We ran DFT-HSE06 on PbSnTe2 (space group R3m) and found that its lowest optical-branch frequency at the BZ center (negative for an imaginary mode) is 41.64 cm-1. When Nb3CuN (space group Pm-3m) is calculated with DFT-PBEsol, the intraband plasma frequency ωp (isotropic average) is 4.322 eV, the ρ0λ averaged over transport directions is 8.797 10⁻¹⁶ Ω m², the ν_VRH is 0.352, the polycrystalline longitudinal sound velocity is 6.258 km/s, the polycrystalline transverse sound velocity is 2.994 km/s and the elastic-constant Debye temperature TD is 411.4 K. When Ga4PAs2Sb (space group I-4) is calculated with DFT-PBEsol, the ΔEf is -0.26 eV per atom. We ran SCAN on As4Se3SBr4 (space group Cm) and found that its effective mass of electrons is 0.46 m_e. When Mo2BP (space group P63/mmc) is calculated with AM05, the ΔEf is -0.48 eV per atom. When GaAl3N4 (space group Amm2) (-0.5% biaxial strain in the (001) plane) is calculated with WC, the calculated VBM–CBM gap is 3.12 eV. Experiment gives Al0.75Ga0.25N (alloy, wurtzite, P63mc) a band gap of 5.25 eV (film, 300 K, deep-UV photoluminescence). We ran HSE06+D3 on cubic SrCl2 and found that its calculated VBM–CBM gap is 6.64 eV. As measured, it has a band gap of 7.5 eV (Cl K and L2). When AgCuGa2S2Te2 (space group C2) is calculated with MS2 (remark: doubtful: it includes the strain energy of another functional's geometry), the ΔEf is -0.33 eV per atom. When BaAg2SnS2Se2 (space group C2) (-1% biaxial strain in the (001) plane) is calculated with DFT-r2SCAN, the cell volume per atom is 26.7 Å^3/atom. When Ta2Ti2Ir3Rh (space group Fmmm) is calculated with DFT-r2SCAN, the DOS within ~0.2 eV of EF is 0.887 states/eV per atom. When BeZnGeSiAs4 (space group I-4) is calculated with PBEsol+SOC, the calculated VBM–CBM gap is 0.54 eV. When Sc2Ni2Si (space group Immm) is calculated with DFT-r2SCAN, the lowest optical-branch frequency at the BZ center (negative for an imaginary mode) is 166.3 cm-1. We ran r2SCAN+SOC on Hf2GaC (space group P63/mmc) and found that its ΔEf is -0.88 eV per atom. We ran DFT-HSE06 on MgSO4 (space group I-4) (+0.5% uniaxial strain along [001]) and found that its calculated lowest direct bandgap is 7.427 eV, its strain energy per atom is -0.020 meV atom⁻¹ and its uniaxial stress (tension positive) is 0.136 GPa. We ran r2SCAN+SOC on alpha-Sr2VO4 (+3% biaxial strain in the (001) plane, other dimensions held) and found that its DOS within ~0.2 eV of EF is 0.424 states/eV per atom, its maximum site-projected spin moment is 1.007 Bohr magnetons and its largest magnitude of the atomic orbital moment μL is 0.040 Bohr magnetons. When AgAu3Sn (space group Cm) is calculated with DFT-r2SCAN, the ρ_calc is 14.61 g/cm3, the mean nearest-neighbor separation is 2.895 Å, the unit-cell parameter a is 9.239 Å, the b-axis lattice constant is 4.275 Å, the unit cell dimension c is 6.492 Å and the conventional-cell β is 133.5 deg. When SbRh3 (space group Pm-3m) (-1.2% biaxial strain in the (001) plane) is calculated with PBEsol+SOC, the lowest optical-branch frequency at the BZ center (negative for an imaginary mode) is 120.8 cm-1. When KSrBi (space group F-43m) is calculated with PET-OMat-S (machine-learned potential), the lowest optical-branch frequency at the BZ center (negative for an imaginary mode) is 86.65 cm-1, the isotropic average of the lattice thermal conductivity tensor at room temperature is 1.821 W/mK and the lattice thermal conductivity (κxx + κyy + κzz)/3 at room temperature with one isotope per element is 1.825 W/mK. We ran DFT-HSE06 on TiReSn2S8 (space group C2/m) (on the lattice of ZrReSn2S8) and found that its DOS within ~0.4 eV of EF is 0.338 states/eV per atom. When Cu2HgGeS2Te2 (space group C2) (-1% biaxial strain in the (010) plane) is calculated with DFT-r2SCAN, the lowest optical-branch frequency at the BZ center (negative for an imaginary mode) is 37.88 cm-1. We ran rVV10 on TiMo3S4Te4 (space group P3m1) and found that its lowest optical-branch frequency at the BZ center (negative for an imaginary mode) is 14.31 cm-1. We ran PBEsol+D3 on Li2SrO2 (space group P-3m1) (remark: without LO-TO splitting) and found that its maximum zone-center phonon frequency (no LO-TO splitting) is 564 cm-1. We ran rVV10 on ZnTlAlS3Te (space group P1) (remark: doubtful: it includes the strain energy of another functional's geometry) and found that its ΔEf is -0.63 eV per atom. When Al4P2BiSb (space group P-4m2) is calculated with DFT-PBEsol, the bulk modulus K is 64 GPa. We ran rSCAN on Sc3Se2S (space group Immm) (-1% uniaxial strain along [001]) and found that its DOS within ~0.2 eV of EF is 0.508 states/eV per atom. When NbF4 (space group I4/mmm) (+1% uniaxial strain along [100]) is calculated with r2SCAN+rVV10 (remark: without LO-TO splitting), the maximum zone-center phonon frequency (no LO-TO splitting) is 637 cm-1. We ran DFT-r2SCAN on InWN3 (space group P2_1/m) (remark: doubtful: the cell may not be fully relaxed) and found that its cell volume per atom is 15.3 Å^3/atom. When ScZn3 (space group P6_3/mmc) (on the lattice of TiZn3) is calculated with DFT-PBEsol, the electron-phonon resistivity at 300 K is 17.2 μΩ·cm. When Y2AgF8 (space group C2/m) is calculated with HSE12, the DOS within ~0.4 eV of EF is 0.208 states/eV per atom. When MgPdCuSi (space group F-43m) is calculated with DFT-r2SCAN, the ΔEf is -0.34 eV per atom. We ran PET-MAD-S 1.6 (machine-learned potential) on AgAuZnGeTe4 (space group I-4) and found that its Hill-averaged shear modulus GH is 16.87 GPa, its Hill-averaged Young's modulus is 45.23 GPa, its C11 is 63.20 GPa, its C12 is 42.45 GPa, its C13 is 39.98 GPa and its C33 is 56.54 GPa. When AlAsO4 (space group P2/c) is calculated with DFT-r2SCAN, the ΔEf is -2.14 eV per atom. Experimentally, AlAsO4 (P3121) has a formation enthalpy of -2.4721 eV/atom (298.15 K).